β′-AgZn (Pm-3m) by PBEsol => density of states within about 0.2 eV of the Fermi energy 0.242 states/eV per atom, average v_F 14.11 10⁵ m/s, elastic constant C12 112.8 GPa, elastic constant C44 66.82 GPa; vs measured: C44 54.8 GPa (ultrasonic pulse-echo data of Matsuo 1980)
Al1 Ga2 N3 (P3m1, #156), (0001) plane strained biaxially by +2% by GW (G0W0@LDA) => calculated smallest direct gap 3.391 eV; vs measured: Al1 Ga2 N3 (alloy, P63mc): band gap 4.09 eV (film, photoluminescence peak)
S5 Se5 Sn3 Ti2 (P3m1, #156) by LDA (remark: doubtful: the gap is so narrow that the bands may be crossed or inverted) => calculated smallest direct gap 0.053 eV
Ti3PtSi4 (Pm) by PET-OMat-S (machine-learned potential) (remark: without LO-TO splitting) => ω_max(Γ) 439 cm⁻¹